| formula | symmetry | functional | computed band gap [eV] | experiment |
|---|---|---|---|---|
| omeiite (OsAs2) | Pnnm | HSE | 1.26 | band gap 0.9 eV (powder, 300 K, optical reflectance) |